First-principles data

Q: What does r²SCAN give for a (112̄0)-oriented Al₄Cu₃ surface in R3m (6.8 Å thin film)?
A: The calculated Eg is 0.00 eV.

Task: estimate the r²SCAN result for a Zr_{Nb} center in Cl₉Cs₅Nb₂S₄ in Immm (substituted fraction x = 1/4).
Answer: total magnetic moment per cell 1 μB and maximum site-projected spin moment 0.590 μB

Q: What does GGA-PBEsol give for Mn₇Zr₆ in R3̄m?
A: The unit-cell parameter a is 4.876 angstrom, the length of lattice vector c is 28.75 angstrom, the mass per unit volume is 7.842 g/cc, the average nearest-neighbor distance is 2.607 angstrom and the minimum interatomic distance is 2.425 angstrom.

Task: estimate the PBEsol+DMFT result for CaNiSi₂ in Cmcm.
Answer: maximum PM-phase persistent d-shell moment 0.034 μB, maximum short-time (τ = 0) d-shell moment 0.950 μB and m*/m_band 1.069

Task: estimate the HSE result for the (11-20) surface of Hg4ZnSe2Te3 in R3m (6.6 Å film).
Answer: electron affinity 3.99 eV

Q: What does r²SCAN give for a neutral V_{Au} center (5-fold site) in Au₃Ga₄IrLa₂ in P4̄m2 (calculated in a cell of 30 atoms)?
A: The N(E) within ~0.4 eV of EF is 0.566 states/eV per atom.

Task: estimate the mBEEF result for a neutral Sc_{K} center in K₂O₆RuSc in Fm3̄m (calculated in a cell of 40 atoms).
Answer: N(E) within ~0.4 eV of EF 0.474 states/eV per atom

Q: What does GGA-PBEsol give for a (100)-oriented InSe₃Y surface in P2₁/m (7.0 Å thin film)?
A: The E_surf is 0.21 J m-2.

Task: estimate the GGA-PBEsol result for Fe₅Ni₃PdPt in P4mm.
Answer: N(E) within ~0.2 eV of EF 0.694 states/eV per atom, spin polarisation of the electronic states near the Fermi level -49.31 %, G_Hill 103.1 GPa, VRH Young's modulus 266.6 GPa, C11 406.4 GPa and C12 73.19 GPa

Task: estimate the HSE result for gamma-dinickel orthosilicate.
Answer: calculated widest gap in the density of states around EF 4.671 eV, calculated highest occupied to lowest unoccupied eigenvalue gap 4.671 eV and maximum site-projected spin moment 1.742 μB
Experiment gives Ni2SiO4 (Pnma) an ordered moment of 2.08 μB (for Ni, the larger of two sites' moments, at 2 K, by neutron diffraction, on a powder).

Task: estimate the MACE-MPA-0 (machine-learned potential) result for ordered Hf₀.₅Ti₁.₅BiP in P3m1.
Answer: E_form -0.77 eV/atom

Task: estimate the r2SCAN+D3(BJ) result for a (010)-oriented ordered Hf₀.₅Zr₀.₅Ge surface in Pmc2₁ (5.3 Å thin film).
Answer: N(E) within ~0.2 eV of EF 1.070 states/eV per atom